DFT results

formula; symmetry; case; theory; remark; result; experimental value
delta-TiN; -; +1% isotropic strain within the (111) plane; HSE06 hybrid DFT; -; lowest zone-centre optic mode frequency (negative when imaginary) 532.0 1/cm; -
trigonal Ga₃Ca₃Ge₂SbO₁₄; P321; -; DD-r2SCANH+SOC; -; theoretical energy gap 6.72 eV; -
orthorhombic ZnCd₃Te₃S; Pmm2; -; r2SCAN meta-GGA; without LO-TO splitting; highest phonon wavenumber at q = 0 (without LO–TO splitting) 256 1/cm; -
ScRhGa; P-6m2; -; DFT-LDA; -; "DOS within ~0.2 eV of E_F 0.681 states/eV per atom; avg. Fermi velocity v_F 4.445 10⁵ m/s"; -
MgCd2O3; Cc; -; HSE06 hybrid DFT; -; theoretical E_g^dir 2.005 eV; -
tetragonal CuCdTeF; P4/nmm; -; r2SCAN meta-GGA; -; "D_calc 7.368 g/cm3; mean distance to the closest neighbouring atom 2.514 Å; lattice parameter a 3.966 Å; unit cell dimension c 9.243 Å; mean bond length between the Cd site and its 4 nearest neighbours 2.374 Å"; -
orthorhombic Ga₂Al₂P₂AsSb; Pmm2; -; HSE06 hybrid DFT; without LO-TO splitting; highest phonon wavenumber at q = 0 (without LO–TO splitting) 416 1/cm; -
hexagonal Ti; P6/mmm; -; GFN1-xTB (tight binding); -; volume per atom 18.2 Å3/atom; Ti (P63/mmc): volume = 17.66 Å³/atom (diffraction)
rhombohedral YNaK₂I₆; R3; -; DFT (PBEsol); without LO-TO splitting; highest phonon wavenumber at q = 0 (without LO–TO splitting) 161 1/cm; -
cubic IrCaRbH₆; F-43m; -; N12; -; volume per atom 12.5 Å3/atom; -
orthorhombic Hg₃CdRh₂; Cmmm; +1.5% [010] uniaxial strain; r2SCAN meta-GGA; -; volume per atom 18.1 Å3/atom; -
trigonal HgMgS₂; P3m1; -; DFT (PBEsol); -; bulk elastic modulus 59 GPa; -
trigonal Ga₂Cd₃; P-3m1; -; HISS+SOC; -; theoretical energy gap 0.00 eV; -
trigonal Mo₄Ru₂Nb₃; P-3m1; -; DFT (PBEsol); doubtful; DOS within ~0.2 eV of E_F 0.951 states/eV per atom; -
monoclinic MgSiP₂; Cm; -; DFT-LDA; -; volume per atom 20.7 Å3/atom; MgSiP2 (I-42d): volume = 20.65 Å³/atom (diffraction)
rhombohedral SnRh₂Ba; R-3m; +0.75% [0001] uniaxial strain; r2SCAN+SOC; -; "DOS within ~0.2 eV of E_F 0.691 states/eV per atom; avg. Fermi velocity v_F 4.346 10⁵ m/s; strain energy 0.356 meV per atom; uniaxial stress (tension positive) 0.624 GPa"; -
tetragonal CdAgNaGeSe₄; I-4; -; DFT (PBEsol); -; theoretical E_g^dir 0.741 eV; -
tetragonal Mg₃BN₃; P4/mmm; +3% isotropic strain within the (001) plane; HSE06 hybrid DFT; -; strain along the (001) plane normal -1.071 %; -
tetragonal NiCaN; P4₂/mmc; -; SevenNet-0 (machine-learned potential); without LO-TO splitting; highest phonon wavenumber at q = 0 (without LO–TO splitting) 827 1/cm; -
Sc3In2N5; I4/mmm; -; PET-OMAD-S (machine-learned potential); -; volume per atom 11.7 Å3/atom; -
monoclinic GaGeTe; C2/m; -; rVV10; -; volume per atom 29.2 Å3/atom; -
orthorhombic AlTi₃B₄; Pmmm; -; HSE06 hybrid DFT; -; DOS within ~0.2 eV of E_F 0.292 states/eV per atom; -
NiAuBi3; P21/m; -; HSE06 hybrid DFT; -; formation energy per atom -0.04 eV/atom; -
KLaF4; P4/mmm; -; HSE06+BSE; doubtful; "lowest direct exciton binding energy 2.371 eV; E_opt (first bright exciton) 7.012 eV; BSE refractive index at 589 nm 1.574"; -
rhombohedral GaB₃N₃As; R3m; -; r2SCAN meta-GGA; -; volume per atom 9.2 Å3/atom; -
ScAuAg; I4mm; -2% uniaxial strain along [110]; HSE06 hybrid DFT; -; volume per atom 18.3 Å3/atom; -
orthorhombic Cu₂SiS₃; Cmc2₁; ε_biax = -3% in the (001) plane, all other strains zero; PBE0-1/3; -; lowest zone-centre optic mode frequency (negative when imaginary) 66.73 1/cm; -
tetragonal GaRh₂CaSi; I4mm; at 5 GPa; rMS-RPBEl; -; DOS within ~0.2 eV of E_F 0.399 states/eV per atom; -
tetragonal FePb₂O₂F₂; I4/mmm; -; WC; -; magnetic moment per atom 0.49 μ_B/atom; -
trigonal WAl₂O₆; P-31m; -; DFT (PBEsol); -; electron effective mass m* 1.52 m₀; -
monoclinic SnCdAg₂Se₂S₂; Pm; -; PET-OMAD-S (machine-learned potential); -; "transverse sound velocity v_t of the polycrystalline aggregate 1.410 km s⁻¹; Θ_D (elastic) 161.3 K"; -
LaIr3Rh2; P6/mmm; -; r2SCAN meta-GGA; -; "D_calc 14.55 g/cm3; mean distance to the closest neighbouring atom 2.716 Å; lattice parameter a 5.305 Å; unit cell dimension c 4.316 Å; mean bond length between the Rh site and its 6 nearest neighbours 2.646 Å"; -